## Ba2Zn3As2O2 [No. 139]
r2SCAN results
ΔE_f: -1.47 eV atom⁻¹

## ZrTi3Te8 [R-3m]
r2SCAN+rVV10 results
ΔE_f: -0.86 eV atom⁻¹

## Ba3Lu4O9 [R3]
r2SCAN results
ΔE_f: -3.49 eV atom⁻¹

## C15 YIr2 [Fd-3m]
r2SCAN results
ΔE_f: -0.87 eV atom⁻¹
lab value: formation enthalpy -0.616 eV per atom (give or take 0.029, by direct-synthesis calorimetry)